DFT results

According to MS2, Ca₃SiO [Pm-3m] has a volume of 20.8 Å³ per atom. In the lab, Ca3SiO (Pnma) shows a volume of 20.98 Å³/atom (diffraction).
According to GGA-PBE, L10 FePt [P4/mmm] has a volume of 14.0 Å³ per atom. Experimentally, it has a volume of 13.80 Å³/atom (diffraction).
According to LDA, Re₃MoS₄Te₄ [R3m] has a volume of 20.7 Å³ per atom.
At the MACE-MPA-0 (machine-learned potential) level, ordered Cd₀.₂Zn₀.₈S₀.₈Se₀.₂ [R3m] shows a volume of 22.1 Å³ per atom.
According to PET-OMAD-S (machine-learned potential), AgLaO₂ [R-3m] ([0001] axis strained uniaxially by -2%) has a volume of 18.8 Å³ per atom.
According to GGA-PBE, Mn3Ni [Pm-3m] (remark: not the ground state) has a volume of 10.7 Å³ per atom.
At the PBE+D3(BJ) level, WMo3S4Se4 [P3m1] (+2% biaxial strain in the (0001) plane) shows a volume of 19.1 Å³ per atom.
At the rev-vdW-DF2 level, CuMgO₂ [P4mm] shows a volume of 10.2 Å³ per atom.